Calculated properties

ordered BaS0.25Se0.75 in Cmmm ((100) plane strained biaxially by +2.4%, remaining dimensions unchanged) was studied in B1WC, where its theoretical smallest direct gap equals 2.953 eV.
Al2O3 in P63/mmc (12 GPa) was studied in HSE06, where its theoretical smallest direct gap equals 6.651 eV. Experiment gives Al2O3 (R-3c) at ambient pressure a band gap of 8.8 eV.
r-BN (+2% strain along the [11-20] axis, no transverse cell relaxation) was studied in HSE06, where its theoretical smallest direct gap equals 6.056 eV. In experiments on BN (hexagonal layered, P63/mmc), the smallest direct gap is 6.36 eV (film, 300 K, photocurrent excitation spectroscopy).
Ga6N5As in P31m was studied in r2SCAN0, where its theoretical smallest direct gap equals 3.073 eV.
In2S3 in C2/c was studied in r2SCAN, where its theoretical smallest direct gap equals 1.029 eV. Experiment gives In2S3 (β, I41/amd) a smallest direct gap of 2.03 eV (300 K, optical).
YScIn2N4 in P4mm ((001) plane strained biaxially by +2%, remaining dimensions unchanged) was studied in r2SCAN, where its theoretical smallest direct gap equals 1.113 eV.
chalcopyrite MgSiN2 in I-42d (under biaxial strain of +3% in the (001) plane) was studied in GLLB-SC, where its theoretical smallest direct gap equals 6.686 eV. In the lab, MgSiN2 (Pna21) shows a smallest direct gap of 6.35 eV (film, optical transmittance).
Ti2N2O in I4/mmm was studied in HSE06, where its theoretical smallest direct gap equals 2.139 eV, its shear modulus (Hill average) equals 52.75 GPa, its Young's modulus (Hill average) equals 144.9 GPa, its elastic constant C11 equals 242.1 GPa, its elastic constant C12 equals 190.5 GPa and its elastic constant C13 equals 141.2 GPa.
Sr2AuAs in R3m was studied in r2SCAN+D3(BJ), where its theoretical smallest direct gap equals 0.573 eV.
BAs in R-3m was studied in QSGW, where its theoretical smallest direct gap equals 3.003 eV. Experimentally, BAs (F-43m) has a smallest direct gap of 4.12 eV (298 K, ellipsometry).
Within r2SCAN50, Ti4Pt4PbSi3 in I-42m is found to have a theoretical smallest direct gap of 3.370 eV.
Within HSE06, CaMg2P2 in P-3m1 is found to have a theoretical smallest direct gap of 3.209 eV.
Within HSE06, CsGaTe2 in C2 is found to have a theoretical smallest direct gap of 2.420 eV.
Within LDA (VWN), ilmenite-type ZnSiO3 is found to have a theoretical smallest direct gap of 4.172 eV.
Within HSE06, Hg3Zn3SeTe5 in P3m1 is found to have a theoretical smallest direct gap of 0.434 eV.
Hg3SSe2 in P3m1 (at 2 GPa) was studied in HISS, where its theoretical smallest direct gap equals 0.375 eV.